Simulation summary

Cd5S3Te2 in I-4m2, -1.5% uniaxial strain along [001] by HSE06 hybrid DFT → theoretical E_gap 1.38 eV; vs measured: CdS0.6Te0.4 (alloy): optical gap 1.54 eV (film, direct allowed transition, Tauc plot)
cubic Ca2CdTeO6 in Fm-3m by r²SCAN0 → theoretical E_gap 4.67 eV; vs measured: Ca2CdTeO6 (P21/c): band gap 3.9 eV (powder, diffuse reflectance)
Sr2Ca2SbBiO in I4mm, +2% uniaxial strain along [001] by WC → theoretical E_gap 0.80 eV
Lu2S2Te in Immm, on the lattice of Sc2S2Te by GGA-PBEsol → theoretical E_gap 0.59 eV
rhombohedral LaAgO3 (lanthanum silver oxide) in R-3c by AM05 → theoretical E_gap 0.00 eV
tetragonal Sr2ScTaO6 (strontium scandium tantalum oxide) in P4/mmm by HSE06 hybrid DFT → theoretical E_gap 4.57 eV
triclinic LaNiO4 (lanthanum nickel oxide) in P-1 by HISS (remark: doubtful) → theoretical E_gap 3.26 eV
SnGe7C2 in I-4m2 by GGA-PBEsol → theoretical E_gap 0.00 eV
SrPtO3 in Cmcm by GW (G₀W₀@HSE06) → theoretical E_gap 3.25 eV
trigonal In2Al2PBi3 in P3m1 by BLYP → theoretical E_gap 0.00 eV
rhombohedral Cu3TaSe3Te in R3m by HSE06 hybrid DFT → theoretical E_gap 2.19 eV
tetragonal CuHfN2 (copper hafnium nitride) in I41/amd by HSE06 hybrid DFT → theoretical E_gap 0.00 eV
hexagonal ZrAuGa intermetallic in P63/mmc by sX-LDA → theoretical E_gap 0.00 eV
trigonal GaSc2In3N6 (gallium scandium indium nitride) in P3m1 by HSE06 hybrid DFT → theoretical E_gap 2.56 eV
monoclinic ScInGa2N4 (scandium indium gallium nitride) in P2/m, +3% uniaxial deformation along [001] by HSE06 hybrid DFT → theoretical E_gap 1.78 eV
rhombohedral Ag2Si (silver silicide) in R-3m by optB88-vdW → theoretical E_gap 0.00 eV
trigonal SrMgAu2Si2 (strontium magnesium gold silicide) in P-3m1 by HSE06 hybrid DFT → theoretical E_gap 0.00 eV
rhombohedral Pb4CdSTe4 in R3m, +3.6% [11-20]/[1-100] shear strain by HSE06 hybrid DFT (remark: doubtful: the k-points may have missed a band edge, or a crossing of bands) → theoretical E_gap 0.98 eV
tetragonal NiSiP2 in P-4m2 by HSE06 hybrid DFT → theoretical E_gap 0.00 eV
rhombohedral ZnAl2GeO6 in R3, keeping the ZnAl2SnO6 lattice by HSE06 hybrid DFT → theoretical E_gap 4.90 eV
ilmenite-type ZnTiO3 by HSE06 hybrid DFT → theoretical E_gap 4.75 eV; vs measured: band gap 3.06 eV
trigonal Ga4AlBAs6 in P3m1 by HSE06 hybrid DFT → theoretical E_gap 0.71 eV
hexagonal NaCaLuH6 (sodium calcium lutetium hydride) in P-6, (0001) in-plane biaxial strain of -1% by PBEsol+SOC → theoretical E_gap 2.94 eV
orthorhombic Cs2PtCl2Br2 in Pmm2, -3% (001) biaxial strain, out-of-plane dimension fixed by HSE06 hybrid DFT → theoretical E_gap 3.33 eV
hexagonal TiPtSi (titanium platinum silicide) in P63mc by r2SCAN meta-GGA → theoretical E_gap 0.00 eV
cubic ZrVCr4 intermetallic in F-43m by DFT-LDA → theoretical E_gap 0.00 eV
trigonal Sn4TiS4Se6 in P3m1, (0001) in-plane biaxial strain of +0.75% by HISS → theoretical E_gap 1.38 eV
beta-BeO, +2% uniaxial deformation along [110] by MN15 → theoretical E_gap 10.54 eV; vs measured: unstrained BeO (P63mc): band gap 10.59 eV (ground-state structure, not zinc-blende; at Γ)
orthorhombic SrAg2GaGe (strontium silver gallium germanide) in Imm2, keeping the SrZn2GaGe lattice by HISS → theoretical E_gap 0.00 eV
InGa3Sb3As in Pmm2, +1.5% uniaxial strain along [100] by WC → theoretical E_gap 0.00 eV
RhPt2Zn in Cmmm, -1.5% biaxial strain in the (001) plane by HSEsol → theoretical E_gap 0.00 eV
γ-InSe, +2.4% (0001) biaxial strain, out-of-plane dimension fixed by mTASK → theoretical E_gap 1.31 eV; vs measured: unstrained InSe (R3m): band gap 1.35 eV (at an unstated temperature, from exciton peaks in transmission)